First-principles data

- Ag3Mg2SnS6 in C2/m: r2SCAN L* (CIELAB colour) 55, a* (CIELAB colour) -1, b* -1, colour coordinate C* (CIELAB) 1
- ordered Ba0.25Sr0.25Ca0.5Ag in R-3m: r2SCAN 400–700 nm absorption cross section per volume of a sphere in water in the small-particle limit 29 μm²/μm³, 700–1350 nm absorption cross section per volume of a sphere in water in the small-particle limit 13 μm²/μm³
- C26H24Cd2N6O14 in P-1: r²SCAN+rVV10 average net Bader charge per N atom -0.76 e, average net Bader charge per H atom 0.18 e, average net Bader charge per Cd atom 1.37 e, average net Bader charge per C atom 0.46 e, average net Bader charge per O atom -1.03 e
- Ca2Au3Sn2 in R-3m: r2SCAN closest Au–Sn contact distance 2.79 Å, closest Ca–Au contact distance 3.02 Å
- Na2SrZrCl8 in P2/m: r²SCAN+rVV10 computed band gap 3.02 eV
- magnesium hydrogen sulfate in P21/c: GW (G₀W₀@r²SCAN) computed minimum direct band gap 10.02 eV, QP weight at the VBM 0.82, CBM quasiparticle weight Z 0.88
- C11H20N2O2 in Pc: r²SCAN+rVV10 nitrogen 2p occupation number per atom 3.9, occupied N 2p band center relative to the valence band maximum -5.14 eV
- Zr3CoAl3Sn2 in P-62m: r2SCAN Zr 4d PDOS at E_F (states/eV/Zr atom) 0.67, Co 3d PDOS at E_F (states/eV/Co atom) 0.40, Al 3p PDOS at E_F (states/eV/Al atom) 0.10, Sn 5s PDOS at E_F (states/eV/Sn atom) 0.006, Sn 5p PDOS at E_F (states/eV/Sn atom) 0.075
- C8H14CoO12 in P-1: r²SCAN+U+rVV10 volume 8.5 A^3/atom; vs experimental value: volume = 9.14 Å³/atom (298 K, diffraction)
- LaRhSb in I41md: r²SCAN+rVV10 L* (CIELAB colour) 74, a* (CIELAB colour) 5, b* 8, colour coordinate C* (CIELAB) 10
- C5H7N3OS2 in P-1: r²SCAN+rVV10 hole mass along an axis tilted 22° from [1−10] 2.3 m_0, hole mass along an axis tilted 4° from [110] 2.9 m_0, m* of holes at 3° from the normal to (001) 9.0 m_0
- NaSmSe2 in R-3m: r²SCAN+rVV10 shear modulus 28.0 GPa, elastic modulus 68.9 GPa, Poisson ratio 0.23, density ρ 5.26 g/cm^3, hydrostatic bulk modulus 41.4 GPa, A_U 0.42
- K5MnH8 in Cmmm: r2SCAN conduction-band density-of-states effective mass 3.0 m_0, effective DOS N_c (T = 300 K) 1.3e+20 cm^-3, gap to the next-higher conduction band in the same spin channel 0.15 eV, valence-band density-of-states effective mass 17 m_0, effective density of states in the valence band at room temperature 1.8e+21 cm^-3, splitting between the top valence band and the next same-spin band 1.32 eV
- ZrNb(PO4)3 in R3c: r²SCAN + SOC valence-band spin-splitting energy 0.00 meV, spin-splitting energy ΔE (CB) 0.00 meV
- TlCdFe2Br8 in P1: r²SCAN+U+rVV10 shifted to the HSE06 gap computed energy difference ΔE (absorption onset minus band gap) 0.16 eV, photon energy at which the direct absorption coefficient reaches 10 μm⁻¹ 2.99 eV, α_direct at λ = 589 nm 0.00 per μm, ideal PCE at 0.5 μm absorber thickness (direct transitions only) 17.2 %
- AcZnAsO in P4/nmm: r2SCAN average net Bader charge per Ac atom 2.15 e, average net Bader charge per Zn atom 0.53 e, average net Bader charge per As atom -1.24 e, average net Bader charge per O atom -1.44 e
- Zr3Fe4Ge4 in Immm: r2SCAN average QTAIM atomic volume of Zr 14.5 Å³, average QTAIM atomic volume of Fe 13.2 Å³, average QTAIM atomic volume of Ge 19.1 Å³
- Eu2SiN3 in Cmce: r2SCAN average net Bader charge per Eu atom 1.64 e, average net Bader charge per Si atom 3.14 e, average net Bader charge per N atom -2.14 e
- LaGaSe2 in Pm: r²SCAN + SOC valence-band spin-splitting energy 7 meV, α (VB spin splitting) 0.23 eV Å, spin-splitting energy ΔE (CB) 7 meV
- Sc4TiCo5 in P4/mmm: r2SCAN scandium 3d occupation number per atom 2.0, occupied Sc 3d band centre relative to E_F -1.72 eV, titanium 3d occupation number per atom 2.9, occupied Ti 3d band centre relative to E_F -2.11 eV, cobalt 3d occupation number per atom 7.9, occupied Co 3d band centre relative to E_F -1.77 eV
- TlZnI3 in P1: r²SCAN+rVV10 E_form -0.67 eV/atom
- SmPt3B in P4mm: r2SCAN intraband plasma frequency 3.90 eV, v_F,rms 8.52 ×10⁵ m/s, ρ_0 × λ 28.2 ×10⁻¹⁶ Ω m², min. plasma freq. 3.80 eV, largest principal plasma frequency 4.11 eV, ρ × λ (best axis) 24.7 ×10⁻¹⁶ Ω m²
- SrZrGeO5 in C2/c: r2SCAN hole effective mass along c 0.38 m_0, b-axis hole mass m_h,b 50 m_0
- SrMg2Au2Ge2 in R-3m: r2SCAN magnitude of C_Q(Mg) 2.74 MHz, highest NQR transition frequency for Mg 0.821 MHz, germanium electric field gradient (V_zz) 2.33 ×10²¹ V/m², EFG asymmetry (Ge) 0.00, magnitude of C_Q(Ge) 11.0 MHz, highest NQR transition frequency for Ge 1.84 MHz
- BaRhBiSb in Cmcm: r²SCAN+rVV10 E_form -0.76 eV/atom
- Ti2Ge in I4/mcm: r2SCAN average QTAIM atomic volume of Ti 13.7 Å³, average QTAIM atomic volume of Ge 21.0 Å³
- Cs2RbIrO4 in I-4m2: r²SCAN shifted to the HSE06 gap n_∞ 2.01, high-frequency dielectric constant ε_∞ 4.04, refractive index at a wavelength of 589 nm 2.12, Δn (long-wavelength limit) 0.406, 589 nm birefringence 0.550, photon energy at which the direct absorption coefficient reaches 1 μm⁻¹ 1.91 eV
- NaLaIn2Cl6 in R3: HSE06 computed minimum direct band gap 4.40 eV, computed band gap with SOC 4.32 eV
- Sr2InSbS5 in Cmc21: r²SCAN+rVV10 indium 5s occupation number per atom 1.0, occupied In 5s band center relative to the valence band maximum -6.96 eV, indium 5p occupation number per atom 1.6, antimony 5s occupation number per atom 1.9, occupied Sb 5s band center relative to the valence band maximum -8.00 eV, antimony 5p occupation number per atom 2.3
- CaGeSe2 in P4/mmm: r2SCAN conduction-band density-of-states effective mass 0.33 m_0, effective DOS N_c (T = 300 K) 4.8e+18 cm^-3, splitting between the lowest and second-lowest conduction bands 0.07 eV, effective mass of holes 0.092 m_0, valence-band density-of-states effective mass 0.14 m_0, effective density of states in the valence band at room temperature 1.3e+18 cm^-3
- CsRb2CeF6 in P21/c: r²SCAN+U closest Ce–F contact distance 2.29 Å, closest Rb–F contact distance 2.77 Å, closest Cs–F contact distance 2.86 Å
- Mg4Ag2Au in R-3m: r2SCAN closest Mg–Ag contact distance 2.78 Å, closest Mg–Au contact distance 2.83 Å